Within DFT-PBE, BaSrTiPbO₆ (Pmm2, no. 25) (remark: doubtful) is found to have a hole effective mass (harmonic mean over directions) of 1.352 mₑ.
MgMnF₄ (Cmmm, no. 65) was studied in DFT-PBEsol, where its lowest zone-centre optic mode frequency (negative when imaginary) equals 65.20 1/cm.
Within LAK, Fe₅Pd₃Pt₂ (R3̄m, no. 166) is found to have a near-Fermi-level density of states (DOS, window half-width ≈ 0.2 eV) of 0.818 states/eV per atom, a spin polarisation in the vicinity of the Fermi level of -69.19 % and a maximum local spin moment of 3.398 Bohr magnetons.
Within PW91, ordered Nb₀.₅Ta₀.₅C (R3̄m, no. 166) is found to have a near-Fermi-level density of states (DOS, window half-width ≈ 0.2 eV) of 0.343 states/eV per atom and a mean Fermi speed of 7.275 10⁵ m/s.
ordered SrHf₀.₅Ti₀.₅O₃ (P4/mmm, no. 123) was studied in PET-OMAD-S (machine-learned potential), where its cell volume per atom equals 12.8 A^3/atom.
BaAg₂SnS₄ (I222, no. 23) ((001)-plane biaxial strain: -0.5%) was studied in SevenNet-l3i5 (machine-learned potential), where its cell volume per atom equals 26.1 A^3/atom. When unstrained BaAg2SnS4 (I222) is measured, the volume is 24.78 Å³/atom (diffraction).
Within PET-MAD-S 1.6 (machine-learned potential), ordered Cd₀.₂Hg₀.₈S (R3m, no. 160) is found to have a Voigt–Reuss–Hill shear modulus of 12.39 GPa, a Hill-averaged Young's modulus of 34.58 GPa, an elastic tensor component C11 of 73.34 GPa, an elastic tensor component C12 of 50.42 GPa, an elastic tensor component C13 of 41.41 GPa and an elastic tensor component C33 of 83.30 GPa.
Within rev-vdW-DF2, Nb₂ZrPdSi₄ (Pm, no. 6) is found to have a formation energy of -0.49 eV atom⁻¹.